DFT results

Crystal	Symmetry	System	Theory	Remark	εs	expt.
defect chalcopyrite Al2CdSe4	I-4	biaxially strained by +1.6% in the (001) plane	PBEsol	-	9.4	-
SnSi5C6	P3m1	-	PBEsol	-	11.1	-
ceria (CeO2)	Fm-3m	-	PBEsol	-	28.3	static permittivity 26 (cubic)
CdBe4S5	R3m	-	PBEsol	-	8.2	-
GaInBi2O6	P-6m2	-	PBEsol	-	54.5	-
phenacite-type Ge3N4	-	biaxially strained by -3.6% in the (0001) plane	r2SCAN	-	9.7	Ge3N4 (amorphous): static permittivity 8 (CVD film)
tetragonal BaO2	I4/mmm	biaxially strained by +2% in the (110) plane	PBE	-	22.6	unstrained BaO2 (C11, I4/mmm): static permittivity 10.7 (at 2 MHz)
Mg2GeSiN4	I-4	at p = 2.5 GPa	PBEsol	-	8.9	-
2H-WSSe	P63mc	(0001)-plane biaxial strain: +2%, cell clamped out of plane	PBE+D3(BJ)	-	12.7	-
HfSnO4	Cmmm	+1.6% biaxial strain in the (100) plane, other dimensions held	PBE	-	20.2	-
GaInSc2O6	R3	+3% [1-100] uniaxial strain, lateral dimensions fixed	PBEsol	-	19.8	-
ordered Cs0.5K0.5Cl	R-3m	at p = 6 GPa	PBEsol	-	4.5	-
Ti2Y2O5S2	I4/mmm	at p = 4 GPa	PBEsol	doubtful	28.5	-
wurtzite ZnS	-	biaxially strained by -1.2% in the (11-20) plane	PBE	-	9.1	unstrained ZnS (F-43m): static permittivity 8.9 (300 K, oscillator fit to infrared reflectivity)
ordered Sc0.5Ga0.5N	R3m	-	PBE	-	12.7	-
spinel MoNa2O4	-	-0.5% uniaxial deformation along [001]	r2SCAN	-	5.9	unstrained MoNa2O4 (α, Fd-3m): static permittivity 4.1 (ceramic, at 13.394 GHz, sintered at 660 °C)
antifluorite Li2Se	Fm-3m	-	RPBE+D3	-	7.8	-
h-MgO	P63/mmc	-	PBEsol	-	7.1	MgO (halite, Fm-3m): static permittivity 9.7
sulvanite-type TaCu3Se4	-	-	r²SCAN+D3(BJ)	-	7.1	-
pyrite-type MgTe2	Pa-3	+1.5% biaxial strain in the (111) plane	PBEsol	doubtful	14.9	-
ordered ZnS0.75Se0.25	Pm	-	PBEsol	-	9.2	-
AlN	-	sheared by +2.4% between the [0001] and [1-100] axes	RPBE+D4	-	8.4	unstrained AlN (wurtzite, P63mc): static permittivity 8.8
rutile (TiO2)	-	biaxially strained by -2.4% in the (100) plane	PBEsol	-	188.0	unstrained TiO2 (rutile, P42/mnm): static permittivity 173 (single crystal, along the principal crystal axis)
LiBaF3	Pm-3m	-	r2SCAN	-	12.9	static permittivity 11.71 (cubic)
Na2HCl	R-3m	biaxially strained by -0.5% in the (10-10) plane	PBE	-	9.9	-
Ta2O5	Pmmn	-	PBEsol	-	101.7	Ta2O5 (phase not stated): static permittivity 26
nitratine (NaNO3)	-	-	PBEsol	-	5.4	static permittivity 5.2 (293 K)
rhombohedral SbI3	R-3	biaxially strained by -0.5% in the (0001) plane	PBE+D3(BJ)	-	16.1	unstrained SbI3 (R-3): static permittivity 9.1 (293 K, at 375 MHz)
MgNaAs	P4/nmm	+1.5% uniaxial deformation along [001]	PBE	doubtful	18.7	-
rutile HfO2	-	biaxially strained by +2% in the (001) plane	PBE	doubtful	32.6	HfO2 (phase not stated): static permittivity 25 (gate dielectric)
ordered Hf0.5Zr0.5S2	P2/m	sheared by +6.75% between the [010] and [100] axes	PBE+D3(BJ)	doubtful	34.2	-
BeLiP	P4/nmm	biaxially strained by +0.5% in the (001) plane	PBE	-	15.6	-